ZnCr2S4 (I41/amd): theory against experiment

Lattice constant c. Measurements give 9.971 Å (tetragonally distorted spinel, 9 K, synchrotron X-ray powder diffraction). Calculations give 10.03 Å with DFT-PBE.

Lattice constant a. In the lab it is 7.061 Å (tetragonally distorted spinel, 9 K, synchrotron X-ray powder diffraction). Calculations give 7.097 Å with DFT-PBE.